Calculated properties

SiGe (Ama2) (-1.6% uniaxial strain along [100]) was studied in PBEsol, where its energy relative to the unstrained cell equals 2.565 meV/atom and its uniaxial stress, positive in tension equals -2.372 GPa. Pb2NbZrO6 (P4/mmm) was studied in SCAN (remark: doubtful: it includes the strain energy of another functional's geometry), where its formation energy equals -2.4 eV per atom. MgSe₂O₅ (No. 15) (uniaxial strain ε = -2.4% along [001]) was studied in PET-OMat-S+D3(BJ) (machine-learned potential), where its volume equals 13 Å³ per atom. PdNiSi2 (Pmn21) (+1% biaxial strain in the (010) plane) was studied in PBE, where its volume equals 14 Å³ per atom. Within GFN1-xTB (tight binding), 4H-SiC (No. 186) (-1% (112̄0) biaxial strain) is found to have an energy relative to the unstrained cell of 3.254 meV/atom and a mean in-plane stress, positive in tension of -4.660 GPa. In₂NiCo₃ (No. 38) was studied in PBEsol, where its density of states within about 0.2 eV of the Fermi level equals 1.351 states/eV per atom, its spin polarisation near the Fermi level equals -66.24 % and its largest spin moment on one atom equals 1.438 μB. Within GW (G0W0@PBE), Au₃RbSe₂ (No. 164) (+2.4% (0001) biaxial strain) is found to have a calculated smallest direct gap of 2.346 eV. Within PET-OMat-S (machine-learned potential), B2 DyMg is found to have a volume of 27 Å³ per atom. Experiment gives it a volume of 27.13 Å³/atom (diffraction). Ni₃PdGe₂Si₂ (No. 6) was studied in PBEsol, where its density of states within about 0.2 eV of the Fermi level equals 0.295 states/eV per atom. Within vdW-DF-cx, CaNS3 (R-3) (remark: doubtful: it includes the strain energy of another functional's geometry) is found to have a formation energy of -0.7 eV per atom. Within r2SCAN, Ag₂Sc (No. 139) is found to have a volume of 19 Å³ per atom. Si₈C₇Ge (No. 6) was studied in r2SCAN, where its density of states within about 0.4 eV of the Fermi level equals 0.076 states/eV per atom. InScO₃ (No. 8) was studied in r2SCAN (remark: doubtful: it includes the strain energy of another functional's geometry), where its formation energy equals -2.8 eV per atom. Within PET-OMAD-S+D3(BJ) (machine-learned potential), LiNaS (No. 194) is found to have a shear modulus (Hill average) of 28.23 GPa, a Young's modulus (Hill average) of 68.32 GPa, an elastic constant C11 of 102.8 GPa, an elastic constant C12 of 28.65 GPa, an elastic constant C13 of 27.29 GPa and an elastic constant C33 of 34.60 GPa. BaTiO3 (Amm2) was studied in rev-vdW-DF2 (remark: doubtful: it includes the strain energy of another functional's geometry), where its energy relative to the P63/mmc structure equals -12.04 meV/atom. Within r2SCAN, Cs3Bi2Br9 (P-3m1) is found to have a mean electronic relative permittivity of 3.698, a long-wavelength refractive index (mean over directions) of 1.923 and a birefringence (extraordinary less ordinary index) of -0.003. Within PW91, BiGaZr₂ (No. 38) is found to have a density of states within about 0.2 eV of the Fermi level of 0.372 states/eV per atom and a mean Fermi velocity of 3.616 10⁵ m/s. NbVO₄ (No. 51) was studied in HSE06, where its largest spin moment on one atom equals 1.158 μB. A sheet of ZrSSe (+0.5% biaxial strain in its plane) was studied in HSE06@PBE, where its calculated smallest direct gap equals 2.333 eV. Ga₈CoSc₂ (No. 123) was studied in PBE, where its magnetic moment equals 0.0 μB per atom. Within PBEsol, LaCaAlTiO6 (F-43m) (remark: doubtful) is found to have an electron effective mass of 1.08 electron masses. Al₃B₅N₈ (No. 25) (at 1 gigapascals) was studied in LDA (remark: doubtful), where its hole mass (harmonic mean over directions) equals 1.264 m_e. Al₂PAs (No. 160) (at 4 gigapascals) was studied in HSE06@PBE, where its calculated smallest direct gap equals 2.977 eV. Within PBEsol, Pt₈MoHf (No. 2) is found to have a longest distance from Mo to its first shell of neighbours of 2.805 Å.